optB86b-vdW gives tetragonal Ni5Sn2 (space group No. 123) a calculated bandgap energy of 0.00 eV.
PBEsol predicts that a sheet of GeSb2Te4 (GST124) (-2% uniaxial strain along a shortest lattice vector) has a hole eff. mass (directional harmonic avg.) of 0.227 mₑ, an energy difference ΔE with respect to the unstrained lattice of 2.709 meV per atom and an in-plane uniaxial stress (+ tensile, − compressive) of -1.878 N/m.
MACE-MPA-0 (machine-learned potential) predicts that orthorhombic LuCuO3 (space group No. 57) has an atomic volume of 11.9 Å^3/atom.
r²SCAN predicts that rhombohedral NiCu2Sn4 (space group No. 166) (-4.5% biaxial strain in the (0001) plane) has a unit-cell edge length a of 4.018 Å, a c of 27.99 Å, a crystallographic density Dx of 8.408 g/cm3, a nearest-neighbor distance averaged over all atoms of 2.574 Å, a min. Ni–1NN distance of 2.540 Å and a d_max from Ni to its first coordination shell of 2.591 Å.
LDA gives tetragonal Nb2Ru (space group No. 139) an atomic volume of 16.1 Å^3/atom.
r²SCAN gives tetragonal InAlP2 (space group No. 115) (+1% uniaxial strain along [001]) a calculated bandgap energy of 1.88 eV. As measured, In0.5Al0.5P (zincblende random alloy, F-43m) has a smallest direct gap of 2.6 eV (film, low-temperature optical absorption).
AM05 gives tetragonal TiVO4 (space group No. 109) (+2% uniaxial strain along [100], other dimensions held) a net spin moment of 0.17 μB per atom.
r²SCAN gives monoclinic Ta7W (space group No. 12) a density of electronic states g(E) within roughly 0.2 eV on either side of the Fermi level of 1.079 states/eV per atom.